Computed values

calcite-type FeBO3; AM05; spin moment of Fe: 3.63 μB; vs observed: ordered moment = 4.7 μB (for Fe, 77 K)
ε-FeSi; r2SCAN+D3; bulk modulus: 254 GPa; vs observed: bulk modulus = 173 GPa (B20, ultrasonic spectroscopy)
CsGeB3O7 in Pna21; revPBE+D3; energy of formation: -2.17 eV/atom
V2GeC in P63/mmc; PBEsol; volume: 11.5 Å³/atom
pyrite-type PtSb2 in Pa-3; BLYP; isotropic shear modulus: 45.4 GPa; isotropic Young's modulus: 115 GPa; isotropic Poisson's ratio: 0.264; elastic constant C11: 168 GPa; elastic constant C12: 37.5 GPa; elastic constant C13: 37.5 GPa; vs observed: C11 = 260 GPa (pyrite, single crystal, 298 K, ultrasonic pulse-echo), C12 = 68 GPa (pyrite, single crystal, 298 K, ultrasonic pulse-echo)
Ta2NiS5 in Cmcm; HSEsol; computed band gap: 0.43 eV; vs observed: band gap = 0.3 eV (single crystal, 15 K, electronic Raman scattering)
rutile-type NiF2; revPBE+D3 (remark: D3 may have made this false); isotropic shear modulus: 36.2 GPa; isotropic Young's modulus: 97.5 GPa; isotropic Poisson's ratio: 0.348; elastic constant C11: 123 GPa; elastic constant C12: 103 GPa; elastic constant C13: 81.6 GPa; vs observed: shear modulus = 45.9 GPa, Poisson's ratio = 0.331 (rutile, 300 K, Hill average from single-crystal elastic constants, ultrasonic pulse), C11 = 145 GPa (300 K, ultrasonic pulse superposition), C12 = 110.4 GPa (300 K, ultrasonic pulse superposition), C13 = 90.9 GPa (300 K, ultrasonic pulse superposition)
zinc-blende InP in F-43m; RPBE; lattice constant a: 6.017 Å; vs observed: a = 5.87 Å (300 K)
Sn4As3 in R-3m; HSE06+D3; lattice constant a: 4.009 Å; lattice constant c: 36.244 Å; vs observed: a = 4.09, c = 36.06 Å (laitakarite type)
Na3Sn2ClF6 in R-3c, on the r2SCAN structure; PBE0; computed least direct gap: 5.17 eV
Ca4LaO(BO3)3 in Cm; PBE0; elastic constant C33: 160 GPa; elastic constant C44: 34.4 GPa; elastic constant C66: 45.0 GPa
defect chalcopyrite CdGa2S4 in I-4; HSEsol; computed band gap: 3.30 eV; vs observed: band gap = 3.44 eV (single crystal, photoelectric measurements)
Ba2TiGe2O8 in Cmm2; r2SCAN0; computed band gap: 6.79 eV
stibnite Sb2S3; RPBE (remark: it relaxed far from the starting structure; from a calculation that gave no moduli); elastic constant C11: 2.2 GPa; elastic constant C12: 1.5 GPa; elastic constant C13: 1.5 GPa; elastic constant C33: 11.8 GPa; elastic constant C44: 14.9 GPa; elastic constant C66: -0.4 GPa
rutile IrO2; HSE06; energy of formation: -0.79 eV/atom; vs observed: formation enthalpy = -243 kJ/mol (298 K, Barin thermochemical tables)
ilmenite FeTiO3 in R-3; r2SCAN+D4; spin moment of Fe: 3.50 μB; vs observed: ordered moment = 4 μB (ilmenite, for Fe)
rhombohedral Bi2Te3, on the r2SCAN+rVV10 structure; DD-r2SCANH; computed least direct gap: 0.85 eV; vs observed: smallest direct gap = 0.18 eV
Na3Li(SO4)2·6H2O in R3c; r2SCANh; lattice constant a: 8.360 Å; lattice constant c: 29.971 Å; vs observed: a = 8.44, c = 30.19 Å
delafossite AgInO2 in R-3m; r2SCAN+rVV10; energy of formation: -1.27 eV/atom
ordered scheelite-type Bi3FeMo2O12; BLYP (remark: of the electrons alone, at long wavelengths); refractive index: 2.42; birefringence: 0.195
NaCl-type SrTe; r2SCAN+D4; lattice constant a: 6.680 Å; vs observed: a = 6.66 Å (cF8)
B1 NaF; vdW-DF3-opt2; elastic constant C33: 110 GPa; elastic constant C44: 27.9 GPa; elastic constant C66: 27.9 GPa; vs observed: C44 = 28.1 GPa (295 K)
LaCuOSe in P4/nmm; HSE06; energy of formation: -2.20 eV/atom
tetragonal Nb5Ge3; PBE0; volume: 16.5 Å³/atom
CaC2 in I4/mmm; r2SCAN; energy of formation: -0.14 eV/atom; vs observed: formation enthalpy = -59.8 kJ/mol (C11, 298 K)
CsBa2SnS4Cl in P21/c; HSEsol; energy of formation: -1.75 eV/atom
NaCrSi2O6 pyroxene; revPBE; energy of formation: -2.31 eV/atom
Mn3Ta2O8 in I4_1/a; BEEF-vdW; energy of formation: -2.27 eV/atom
Cr5Ge3 in I4/mcm; r2SCAN0 (remark: in its own antiferromagnetic order); net moment: 0.00 μB/atom
spinel CdIn2O4, on the r2SCAN structure; an optimally tuned hybrid with spin-orbit coupling; computed least direct gap: 3.06 eV
A15 V3Ge; AM05; volume: 13.0 Å³/atom; vs observed: volume = 13.48 Å³/atom (diffraction)
thortveitite-type Mn2P2O7; r2SCAN0; computed least direct gap: 6.70 eV